According to PBE, C3 Ge5 in P-43m, cubic (-1% uniaxial deformation along [001]) has a crystallographic density D$_{x}$ of 5.601 g cm⁻³, a mean nearest-neighbor separation of 2.103 angstrom, a minimum first-shell coordination distance d$_{min}$ of Ge of 2.075 angstrom, a longest Ge–neighbour distance in the first coordination sphere of 2.288 angstrom and an average transverse strain of 0.276 %.

According to PBE, O6 Pb1 Sr2 Ti1 in I4/m, tetragonal has a crystallographic density D$_{x}$ of 6.408 g cm⁻³, a mean nearest-neighbor separation of 2.125 angstrom, a lattice parameter along the a axis of 5.730 angstrom, a c lattice constant of 8.307 angstrom and a mean distance between the lead site and the 6 closest atoms of 2.172 angstrom.

At the PBE level, Se5 Ta1 V1 in C2/m, monoclinic shows a crystallographic density D$_{x}$ of 5.303 g cm⁻³, a mean nearest-neighbor separation of 2.413 angstrom, a lattice parameter along the a axis of 10.35 angstrom, a b of 9.727 angstrom, a c lattice constant of 8.123 angstrom and a lattice angle β of the conventional cell of 106.2 °.

According to PBE, Ga1 N4 Sc3 in Cm, monoclinic has a crystallographic density D$_{x}$ of 4.111 g cm⁻³, a mean nearest-neighbor separation of 2.058 angstrom, a lattice parameter along the a axis of 11.22 angstrom, a b of 3.578 angstrom, a c lattice constant of 6.361 angstrom and a lattice angle β of the conventional cell of 124.5 °.

According to LDA, h-BN-type MgO (input structure: wurtzite (B4)) has a crystallographic density D$_{x}$ of 3.127 g cm⁻³, a mean nearest-neighbor separation of 1.995 angstrom, a lattice parameter along the a axis of 3.456 angstrom, a c lattice constant of 4.139 angstrom and a minimum distance from Mg to any other atom of 1.995 angstrom. Measurements on MgO (periclase, Fm-3m) find a density of 3.6 g/cm³ (298 K).

According to r2SCAN, O6 Pb2 Ti1 Zr1 in I4mm, tetragonal has a crystallographic density D$_{x}$ of 7.950 g cm⁻³, a mean nearest-neighbor separation of 2.054 angstrom, a lattice parameter along the a axis of 5.693 angstrom, a c lattice constant of 8.371 angstrom and a minimum distance from Pb to any other atom of 2.546 angstrom.

According to PBEsol, Cu3 O4 in I4$_{1}$/amd, tetragonal has a crystallographic density D$_{x}$ of 5.916 g cm⁻³, a mean nearest-neighbor separation of 1.876 angstrom, a lattice parameter along the a axis of 5.555 angstrom and a mean distance between the copper site and the 4 closest atoms of 1.884 angstrom.

According to PBEsol, Co2 Ru1 Si6 in P-3m1, trigonal has a crystallographic density D$_{x}$ of 5.370 g cm⁻³, a mean nearest-neighbor separation of 2.294 angstrom, a lattice parameter along the a axis of 3.782 angstrom, a c lattice constant of 9.673 angstrom and a mean distance between the ruthenium site and the 8 closest atoms of 2.452 angstrom.

According to PBEsol, Ge1 Hf1 Ni1 in F-43m, cubic ((001)-plane biaxial strain: +1%) has a crystallographic density D$_{x}$ of 10.50 g cm⁻³, a mean nearest-neighbor separation of 2.515 angstrom, a minimum first-shell coordination distance d$_{min}$ of Hf of 2.515 angstrom, a longest Hf–neighbour distance in the first coordination sphere of 2.515 angstrom and a (001) out-of-plane strain of -0.714 %.

According to PBEsol, Hf1 O3 Pb1 in P4mm, tetragonal has a crystallographic density D$_{x}$ of 10.20 g cm⁻³, a mean nearest-neighbor separation of 2.137 angstrom, a lattice parameter along the a axis of 4.107 angstrom, a c lattice constant of 4.185 angstrom and a minimum distance from Pb to any other atom of 2.567 angstrom.

At the PBE level, Ru in Im-3m, cubic shows a crystallographic density D$_{x}$ of 11.82 g cm⁻³, a mean nearest-neighbor separation of 2.642 angstrom, a lattice parameter along the a axis of 3.051 angstrom and a mean distance between the ruthenium site and the 8 closest atoms of 2.642 angstrom. When Ru (P63/mmc) is measured, the density is 12.45 g/cm³ (wrought metal).

At the r2SCAN level, Cd1 O3 Si1 in Imm2, orthorhombic shows a crystallographic density D$_{x}$ of 6.423 g cm⁻³, a mean nearest-neighbor separation of 1.857 angstrom, a lattice parameter along the a axis of 2.793 angstrom, a b of 11.45 angstrom, a c lattice constant of 6.096 angstrom and a mean distance between the cadmium site and the 4 closest atoms of 2.207 angstrom. Experiment gives Cd1 O3 Si1 (phase not stated) a density of 4.9 g/cm³.

According to PBEsol, Co2 Cu1 Fe1 in P4/mmm, tetragonal has a crystallographic density D$_{x}$ of 9.009 g cm⁻³, a mean nearest-neighbor separation of 2.481 angstrom, a lattice parameter along the a axis of 3.553 angstrom, a c lattice constant of 3.464 angstrom and a mean distance between the copper site and the 12 closest atoms of 2.492 angstrom.

According to PBEsol, Bi2PbSnO6 in Pmm2 has a crystallographic density D$_{x}$ of 8.352 g cm⁻³, a mean nearest-neighbor separation of 2.140 angstrom, a lattice parameter along the a axis of 3.756 angstrom, a b of 7.665 angstrom, a c lattice constant of 5.801 angstrom and a mean distance between the bismuth site and the 6 closest atoms of 2.438 angstrom.

At the rev-vdW-DF2 level, Bi1 Mn1 O2 S1 in Fmm2, orthorhombic shows a crystallographic density D$_{x}$ of 7.549 g cm⁻³, a mean nearest-neighbor separation of 2.156 angstrom, a lattice parameter along the a axis of 8.259 angstrom, a b of 9.336 angstrom, a c lattice constant of 7.486 angstrom and a mean distance between the manganese site and the 5 closest atoms of 2.049 angstrom.

At the rev-vdW-DF2 level, B1 N1 in P-6m2, hexagonal (initial structure: WC type) shows a crystallographic density D$_{x}$ of 3.488 g cm⁻³, a mean nearest-neighbor separation of 1.812 angstrom, a lattice parameter along the a axis of 2.472 angstrom, a c lattice constant of 2.233 angstrom and a minimum distance from B to any other atom of 1.812 angstrom. When B1 N1 (zincblende, F-43m) is measured, the density is 3.45 g/cm³ (298 K).

At the PBE level, PtCu in Cmmm shows a crystallographic density D$_{x}$ of 15.18 g cm⁻³, a mean nearest-neighbor separation of 2.612 angstrom, a lattice parameter along the a axis of 2.750 angstrom, a b of 4.632 angstrom, a c lattice constant of 4.443 angstrom and a mean distance between the platinum site and the 14 closest atoms of 2.826 angstrom. Experimentally, PtCu (rhombohedral mineral, R-3m) has a density of 15.63 g/cm³ (calculated from X-ray cell).

According to PBE, C1 Cr1 N2 Zr2 in P-3m1, trigonal has a crystallographic density D$_{x}$ of 6.718 g cm⁻³, a mean nearest-neighbor separation of 2.222 angstrom, a lattice parameter along the a axis of 3.219 angstrom, a c lattice constant of 7.559 angstrom and a mean distance between the chromium site and the 6 closest atoms of 2.152 angstrom.

According to PBEsol, Nb1 Ti1 in Pm-3m, cubic has a crystallographic density D$_{x}$ of 6.987 g cm⁻³, a mean nearest-neighbor separation of 2.790 angstrom, a lattice parameter along the a axis of 3.222 angstrom and a mean distance between the titanium site and the 8 closest atoms of 2.790 angstrom.

According to PBEsol, Pd2GeSi in P21 has a crystallographic density D$_{x}$ of 8.726 g cm⁻³, a mean nearest-neighbor separation of 2.477 angstrom, a lattice parameter along the a axis of 4.948 angstrom, a b of 4.701 angstrom, a c lattice constant of 5.163 angstrom and a lattice angle β of the conventional cell of 96.44 °.

According to PBE, AlB2-type NbB$_{2}$ has a crystallographic density D$_{x}$ of 6.838 g cm⁻³, a mean nearest-neighbor separation of 2.012 angstrom, a lattice parameter along the a axis of 3.109 angstrom, a c lattice constant of 3.324 angstrom and a mean distance between the niobium site and the 12 closest atoms of 2.446 angstrom. Experiment gives it a density of 6.97 g/cm³ (hexagonal) and a = 3.089, c = 3.303 Å (AlB2 type (C32), ideal composition, X-ray diffraction).

At the PBEsol level, Al3PAs2 in P63mc shows a crystallographic density D$_{x}$ of 3.287 g cm⁻³, a mean nearest-neighbor separation of 2.412 angstrom, a lattice parameter along the a axis of 3.957 angstrom, a c lattice constant of 19.51 angstrom and a mean distance between the aluminum site and the 4 closest atoms of 2.429 angstrom.

At the PBEsol level, Si4 Ta1 V1 in Amm2, orthorhombic shows a crystallographic density D$_{x}$ of 6.877 g cm⁻³, a mean nearest-neighbor separation of 2.488 angstrom, a lattice parameter along the a axis of 3.551 angstrom, a b of 3.477 angstrom, a c lattice constant of 13.46 angstrom and a mean distance between the vanadium site and the 10 closest atoms of 2.582 angstrom.

At the PBEsol level, zinc-blende FeO in F-43m, cubic (remark: not the ground state) shows a crystallographic density D$_{x}$ of 5.095 g cm⁻³, a mean nearest-neighbor separation of 1.966 angstrom, a lattice parameter along the a axis of 4.541 angstrom and a mean distance between the iron site and the 4 closest atoms of 1.966 angstrom. Experimentally, FeO (Fm-3m) has a density of 5.8 g/cm³ (293 K).

At the PBEsol level, O6 Sn1 Sr2 Ti1 in Fm-3m, cubic ((001)-plane biaxial strain: +2%) shows a crystallographic density D$_{x}$ of 5.615 g cm⁻³, a mean nearest-neighbor separation of 2.136 angstrom, a minimum first-shell coordination distance d$_{min}$ of Sn of 2.015 angstrom, a longest Sn–neighbour distance in the first coordination sphere of 2.072 angstrom and a (001) out-of-plane strain of -1.115 %.

At the PBE level, AlGaMgS4 in R3m shows a crystallographic density D$_{x}$ of 2.828 g cm⁻³, a mean nearest-neighbor separation of 2.355 angstrom, a lattice parameter along the a axis of 3.737 angstrom, a c lattice constant of 36.31 angstrom and an average first-shell bond length around the S site of 2.502 angstrom.

According to rVV10, B3 N4 Sb1 in P-6m2, hexagonal has a crystallographic density D$_{x}$ of 3.747 g cm⁻³, a mean nearest-neighbor separation of 1.740 angstrom, a lattice parameter along the a axis of 3.011 angstrom, a c lattice constant of 11.86 angstrom and a mean distance between the antimony site and the 3 closest atoms of 1.739 angstrom.

At the PBEsol level, As2 Ga3 Sb1 in P3m1, trigonal shows a crystallographic density D$_{x}$ of 5.394 g cm⁻³, a mean nearest-neighbor separation of 2.481 angstrom, a lattice parameter along the a axis of 4.116 angstrom, a c lattice constant of 10.09 angstrom and a mean distance between the antimony site and the 4 closest atoms of 2.593 angstrom.

According to PBEsol, rock-salt PbS has a crystallographic density D$_{x}$ of 7.728 g cm⁻³, a mean nearest-neighbor separation of 2.951 angstrom, a lattice parameter along the a axis of 5.902 angstrom and a mean distance between the lead site and the 6 closest atoms of 2.951 angstrom. In experiments on it, the density is 7.5 g/cm³ (cubic) and a = 5.93 Å (250 K, diffraction).

At the PBEsol level, Al6 Ga1 N8 Y1 in Pm, monoclinic shows a crystallographic density D$_{x}$ of 3.939 g cm⁻³, a mean nearest-neighbor separation of 1.911 angstrom, a lattice parameter along the a axis of 5.548 angstrom, a b of 3.192 angstrom, a c lattice constant of 10.29 angstrom and a lattice angle β of the conventional cell of 90.16 °.

At the r2SCAN level, hexagonal NiS shows a crystallographic density D$_{x}$ of 5.727 g cm⁻³, a mean nearest-neighbor separation of 2.363 angstrom, a lattice parameter along the a axis of 3.413 angstrom, a c lattice constant of 5.216 angstrom and a mean distance between the nickel site and the 6 closest atoms of 2.363 angstrom. When it is measured, the density is 5.5 g/cm³ (NiAs type) and a = 3.43, c = 5.33 Å (B8, high-temperature modification).

According to PBEsol, Al1 In1 O6 Sc2 in P-6m2, hexagonal has a crystallographic density D$_{x}$ of 4.663 g cm⁻³, a mean nearest-neighbor separation of 1.999 angstrom, a lattice parameter along the a axis of 3.387 angstrom, a c lattice constant of 11.74 angstrom and a mean distance between the indium site and the 5 closest atoms of 2.046 angstrom.